We ran r²SCAN on Hf2SC MAX phase and found that its volume per atom is 14.8 Å³ per atom.
When SnPdTi6 (P3) is calculated with PET-OMAD-S (machine-learned potential), the volume per atom is 16.4 Å³ per atom.
When Rh2BaP2 (I4/mmm) is calculated with PBEsol, the volume per atom is 19.2 Å³ per atom.
When Cd4PbS5 (R3m) is calculated with PET-OMat-S (machine-learned potential), the volume per atom is 27.9 Å³ per atom.
When CH3Cl (Cmc2_1) (at 3 GPa) is calculated with r²SCAN+rVV10, the volume per atom is 9.5 Å³ per atom.
When ZrO2 (P21/c) is measured, the volume is 11.73 Å³/atom (298 K, diffraction). We ran LDA on m-zirconium(IV) oxide and found that its volume per atom is 11.3 Å³ per atom.
We ran r²SCAN+rVV10 on PbSrGeSe4 (Ama2) and found that its volume per atom is 28.4 Å³ per atom.
When Ba2AgAuTe2F2 (P-4m2) is calculated with HSE06, the volume per atom is 24.8 Å³ per atom.
We ran r²SCAN on LiSiNO (Pmmn) and found that its volume per atom is 7.5 Å³ per atom.
We ran PBEsol on Ca4Zn2N2BiSb (P4/mmm) (P4/mmm order with 0% unlike pairs) and found that its volume per atom is 19.9 Å³ per atom.
Experiment gives SiS2 (I-42d) at ambient pressure a volume of 21.34 Å³/atom (diffraction). When CdI2-type silicon(IV) sulfide (P-3m1) (at 2 GPa) is calculated with HSE06+D3, the volume per atom is 17.1 Å³ per atom.
When Ta6CrOsRu4 (Immm) (at 6 GPa) is calculated with r²SCAN, the volume per atom is 15.2 Å³ per atom.
When TaNb3P8 (P1) (+3.6% biaxial strain in the (001) plane) is calculated with r²SCAN, the volume per atom is 16.8 Å³ per atom.
When C4H10Br2CuN10 (P-1) is measured, the volume is 11.06 Å³/atom (295 K, diffraction). We ran rVV10 on C4H10Br2CuN10 (P-1) and found that its volume per atom is 10.8 Å³ per atom.
We ran PBEsol on In2Al3P2Sb3 (Cm) and found that its volume per atom is 27.5 Å³ per atom.
When unstrained SnO (P4/nmm) is measured, the volume is 18.13 Å³/atom (296 K, diffraction). When tin(II) oxide (I4/m) (+2.4% biaxial strain in the (100) plane) is calculated with rev-vdW-DF2, the volume per atom is 22.3 Å³ per atom.
We ran PBEsol on Al4Pt2W2Nb (C222) (at 8 GPa) and found that its volume per atom is 14.8 Å³ per atom.
When Sc4Sb3Se (Cmmm) (-0.5% biaxial strain in the (001) plane) is calculated with PBEsol, the volume per atom is 23.2 Å³ per atom.
We ran HSE06 on K2RbAsF6 (Fm-3m) and found that its volume per atom is 20.2 Å³ per atom.
When Pb2Cu2YBa (P-3m1) is calculated with revTPSS, the volume per atom is 25.8 Å³ per atom.
We ran r²SCAN on Cu3Sr2O5 (Cmmm) (+2% biaxial strain in the (010) plane) and found that its volume per atom is 13.5 Å³ per atom.
Experiment gives CdKCO3F (P-6m2) at ambient pressure a volume of 14.44 Å³/atom (293 K, diffraction). We ran r²SCAN on CdKCO3F (P-6m2) (at 6 GPa) and found that its volume per atom is 13.0 Å³ per atom.
We ran PET-OMAD-S+D3(BJ) (machine-learned potential) on carbon bisulfide (Cmce) (remark: doubtful: it relaxed to a cell whose proportions differ from the given one's by over 8%) and found that its volume per atom is 22.7 Å³ per atom.
We ran PET-OMat-S (machine-learned potential) on Zr3HfLi2N6 (Cm) (at 4 GPa) and found that its volume per atom is 11.5 Å³ per atom.
We ran Stillinger-Weber (force field) on Zn4Hg2SSe5 (Cm) and found that its volume per atom is 24.0 Å³ per atom.
When GaZnF5 (Immm) (+1.5% uniaxial strain along [100]) is calculated with PET-MAD-S 1.6+D3(BJ) (machine-learned potential), the volume per atom is 12.4 Å³ per atom.
We ran r²SCAN on AuUCsTe3 (Cmcm) and found that its volume per atom is 36.5 Å³ per atom.
When Ag2SrTe2 (I4/mmm) is calculated with HSE06, the volume per atom is 28.0 Å³ per atom.
When Sc4N2Se3 (C2/m) is calculated with PBEsol, the volume per atom is 18.6 Å³ per atom.
We ran PBEsol on Zn2Cu2RbAs3 (P-4m2) and found that its volume per atom is 20.2 Å³ per atom.
We ran PET-MAD-S 1.6+D3(BJ) (machine-learned potential) on GaAlAg2Se4 (I-4) and found that its volume per atom is 24.3 Å³ per atom.
We ran r²SCAN on Be2Cd3Se4Te (Imm2) and found that its volume per atom is 24.5 Å³ per atom.